LiMgPdSn [F-43m] by GGA-PBEsol -> unit-cell edge length a 6.426 Å, mass per unit volume 6.416 g/cm3, mean NN distance 2.783 Å; vs experiment: a = 6.42 Å (diffraction)
Ru3Co4Ni [Amm2] by GGA-PBEsol -> atomic volume 11.5 Å^3/atom